Computed values

According to PET-OMat-S (machine-learned potential), Rh2O3(III)-type In₂O₃ has a volume of 13.1 Å3/atom. Experiment gives In2O3 (R-3c) a volume of 12.61 Å³/atom (diffraction).
At the vdW-DF2 level, monoclinic Ba₂Lu₂O₅ (C2/m) (remark: doubtful: it includes the strain energy of another functional's geometry) shows an E_form of -3.42 eV atom⁻¹.
At the GLLB-SC level, HfSeBr2 (R3m) (remark: doubtful) shows a me* of 2.84 mₑ.
At the r2SCAN+D3(BJ)-ATM level, Zr2Pt2GaBi (I-42d) (+1% biaxial strain in the (110) plane) shows a calculated energy band gap of 0.99 eV.
At the DFT-r2SCAN level, SrMn7O12 (Im-3) (-1% biaxial strain in the (001) plane) shows an electronic DOS in a window of about ±0.4 eV centered on the Fermi energy of 0.149 states/eV per atom, a highest spin magnetic moment among all atomic sites of 3.865 μ_B, a strain energy Es of 2.472 meV per atom and an average in-plane stress (tensile positive) of -3.532 GPa.
According to HISS, tetragonal Ca₂Ag₈BiSb (P4̄m2) (+6.75% [100]/[001] shear strain) has a calculated energy band gap of 0.00 eV.
At the DFT-PBEsol level, rhombohedral ScTi₂MnO₆ (R3) shows a calculated energy band gap of 0.00 eV.
According to DFT-r2SCAN, Sc6In2CN (P4/mmm) (+0.75% shear strain between [110] and [001]) has a calculated energy band gap of 0.00 eV.
According to M06-SX, monoclinic SrO₂ (C2/c) (+2.25% [010]/[001] shear strain) (remark: doubtful: the differences between the cells may be largely numerical noise or rounding) has a hole effective mass (harmonic mean over directions) of 1.577 mₑ.
According to PET-OMat-S (machine-learned potential), tetragonal FeCu₃Ni₃ (I4mm) has a c44 of 102.1 GPa, a Hill-averaged Poisson ratio of 0.320, a longitudinal sound velocity vl (polycrystalline) of 5.370 km s⁻¹, an isotropic aggregate VS of 2.764 km s⁻¹ and a ΘD (elastic) of 410.7 K.
According to TPSS, cubic Pt₂MnGa (Fm3̄m) has a volume of 14.7 Å3/atom.
According to PBEsol+SOC, tetragonal EuRu₂SiP (I4mm) has a net spin moment of 1.33 μB per atom.